In experiments on bulk InN (P63mc), the band gap is 0.7 eV (photoluminescence). According to LDA, the (10-10) facet of indium nitride (InN) (12.3 Å thick film) has a calculated band gap of 0.21 eV.

At the PBE+D3(BJ) level, ordered Sn$_{0.5}$Ge$_{0.5}$O$_2$ (I4$_1$md) shows a calculated band gap of 0.56 eV.

At the r²SCAN+rVV10 level, a freestanding sheet of TaWMo$_2$S$_8$ (Cm) (1L) shows a calculated band gap of 0.00 eV.

According to HSE06@PBE, In2Al2S5O (C2) has a calculated band gap of 1.70 eV.

When MoSSe (P3m1) is measured, the optical gap is 1.78 eV (film, 1 layer, 0 K, photoluminescence of the neutral exciton). At the LDA (VWN) level, 3R-MoSSe (R3m) shows a calculated band gap of 0.61 eV.

According to rev-vdW-DF2, a freestanding sheet of SnPtSe$_4$ (C2/m) (N = 2 layers) has a calculated band gap of 0.51 eV.

Experiment gives bulk Nb (Im-3m) a band gap of 0 eV (a metal, no gap). At the LDA level, the (111) facet of niobium (Nb) (7.5 Å thick film) shows a calculated band gap of 0.00 eV.

According to PBEsol, Li4H8O4I3Cl (Pm) has a calculated band gap of 3.52 eV.

According to HSE06@PBE, a slab cut parallel to the (110) plane of cadmium sulfide (CdS) (thickness of about 15 Å, with substitution of the outermost S by Se) has a calculated band gap of 2.01 eV.

According to HSE06@PBE, the (001) facet of barium carbonate (BaCO$_3$) (Pnma) (4.4 Å thick film) has a calculated band gap of 5.06 eV.

In experiments on bulk LaPd2Ge2 (I4/mmm), the band gap is 0 eV (a metal, no gap). At the PBEsol+SOC level, LaPd$_2$Ge$_2$(100) (I4/mmm) (6.6 Å thick film) shows a calculated band gap of 0.00 eV.

According to HSE06, TaVO$_5$(010) (P2$_1$/m) (9.4 Å thick film) has a calculated band gap of 2.64 eV.

In experiments on bulk Al (Fm-3m), the band gap is 0 eV (a metal, no gap). At the LDA level, the (001) facet of aluminum (Al) (8.1 Å thick film) shows a calculated band gap of 0.00 eV.

According to RPBE, ordered W$_{0.5}$Mo$_{0.5}$Si$_2$ (C2/m) has a calculated band gap of 0.00 eV.

At the revPBE level, Co$_3$NiSi$_2$(010) (P2$_1$/m) (7.3 Å thick film) shows a calculated band gap of 0.00 eV.

In experiments on Mg0.5Zn0.5O (alloy, P63mc), the band gap is 4.5 eV (film). According to HSE06@PBE, ordered Mg$_{0.5}$Zn$_{0.5}$O(10-10) (R-3m) (5.3 Å thick film) has a calculated band gap of 2.84 eV.

According to r2SCAN, a slab cut parallel to the (110) plane of SrAg$_2$ (thickness of about 8 Å, with substitution of the outermost Ag by Zn) has a calculated band gap of 0.00 eV.

Measurements on bulk In2O3 (corundum type, R-3c) find a band gap of 3.0 eV (approximate). According to HSE06@PBE, rhombohedral indium oxide(0001) (9.7 Å thick film) has a calculated band gap of 2.86 eV.

According to PBE0, InGa$_2$PAs$_2$ (P3m1) has a calculated band gap of 1.18 eV.

At the optB88-vdW level, ordered W$_{0.5}$Mo$_{0.5}$N (Imm2) shows a calculated band gap of 0.00 eV.

According to HSE06@PBE, the (100) surface of Ga2Al3Sb5 (C2) (19.4 Å film) has a calculated band gap of 0.92 eV.

Experiment gives PbTe (Fm-3m) a band gap of 0.31 eV (rock salt, 300 K). According to HSE06, rock-salt lead telluride has a calculated band gap of 1.29 eV.

According to PBEsol, InGaAl₂P₃N (Pm) (remark: doubtful: the gap is so narrow that the bands may be crossed or inverted) has a calculated band gap of 0.12 eV.

According to HSE06, ordered Sn$_{0.25}$Si$_{0.75}$(11-20) (P3m1) (12.2 Å thick hydrogen-passivated film) has a calculated band gap of 1.44 eV.

At the GW (G₀W₀@PBEsol) level, In2Al2P3As (Amm2) shows a calculated band gap of 1.86 eV.

At the r2SCAN level, laurionite-type HPbOBr(100) (3.6 Å thick film) shows a calculated band gap of 3.09 eV.

At the r2SCAN level, Al2InGaSb4 (P-42m) shows a calculated band gap of 0.60 eV.

According to PBE, Co$_2$Al$_5$(100) (C2/m) (4.2 Å thick film) has a calculated band gap of 0.00 eV.

In the lab, bulk Ta2O5 (phase not stated) shows a band gap of 3.9 eV. At the revPBE level, the (010) facet of tantalum pentoxide (Ta$_2$O$_5$) (Cmmm) (13.1 Å thick film) shows a calculated band gap of 0.86 eV.

According to HSE06@PBE, the (10-10) facet of cesium dichloroiodide (CsICl$_2$) (R-3m) (7.2 Å thick film) has a calculated band gap of 3.33 eV.

Experimentally, GaP (wurtzite, P63mc) has a band gap of 2.13 eV (nanostructure, 4 K). At the HSE06@PBE level, the (11-20) surface of wurtzite GaP (P63mc) (5.7 Å film) shows a calculated band gap of 1.75 eV.

At the PBE level, Li$_2$TaNbO$_6$ (R3) shows a calculated band gap of 3.51 eV.